First-principles data

| compound | space group | system | method | result | experimental value |
|---|---|---|---|---|---|
| MoSi2 | Fm-3m | - | r2SCAN meta-GGA | N(E) within ~0.2 eV of EF 0.736 states/eV per atom; average electron speed at the Fermi level 4.588 10⁵ m/s | - |
| zinc blende boron phosphide | F-43m, cubic | - | HSE06@PBE | calculated minimum vertical band gap 4.298 eV | BP (F-43m): smallest direct gap 4.25 eV (film, photo- and electroreflectance) |
| tetragonal Cu1 In2 Te4 | I-4, tetragonal | +1% biaxial strain in the (100) plane | MACE-MPA-0 (machine-learned potential) | strain energy per atom 0.530 meV/atom; average in-plane normal stress (+ tensile, − compressive) 0.249 GPa | - |
| monoclinic ordered Ga0.75Al0.25N | Pm, monoclinic | - | GFN1-xTB (tight binding) | volume per atom 12.8 Å³ per atom | - |
| Br6 Cr1 Fe1 | - | sheet | HSE06 hybrid DFT | E_vac − E_VBM 7.53 eV | - |
| rhombohedral ordered Ga1.5Al0.5O3 | R3, rhombohedral | - | DFT (PBE) | lattice parameter a 5.001 Å; lattice parameter c 13.50 Å; calculated density 5.657 g/cm^3; mean nearest-neighbor separation 1.927 Å | - |
| trigonal Se (selenium) | P3_121, trigonal | +3% biaxial strain in the (0001) plane | PBE+D3(BJ) | lattice strain Δd/d0 of the (0001) planes -1.525 % | - |
| hexagonal Al1 N2 W1 | P6_3/mmc, hexagonal | - | DFT (PBEsol) | N(E) within ~0.2 eV of EF 0.319 states/eV per atom | - |
| orthorhombic Al4 Co2 Mn1 Ni1 | Pmmm, orthorhombic | P4/mmm order | DFT (PBEsol) | calculated band-gap energy 0.00 eV | - |
| tetragonal O2 Pb1 Te1 Ti1 | I4mm, tetragonal | - | PBE+SOC | calculated band-gap energy 0.00 eV | - |
| trigonal Al1 Ga2 P2 Sb1 | P3m1, trigonal | - | MS2 | calculated band-gap energy 0.00 eV | - |
| tetragonal Al1 Ca2 O6 Ta1 | P4/mmm, tetragonal | - | DFT (PBE) | volume per atom 11.9 Å³ per atom | - |
| trigonal Nb3 S4 Se4 V1 | P-3m1, trigonal | - | PBE+D3(BJ) | magnetization M 0.05 μ_B/atom | - |
| tetragonal InSe (indium monoselenide) | I4/mcm, tetragonal | - | DFT (PBEsol) | volume per atom 26.4 Å³ per atom | - |
| Pb2ZnS2Te | I4mm | - | DFT (PBE) | volume per atom 29.1 Å³ per atom | - |
| tetragonal Fe8 Ni2 Y5 | I-4, tetragonal | - | DFT (PBE) | magnetization M 1.00 μ_B/atom | - |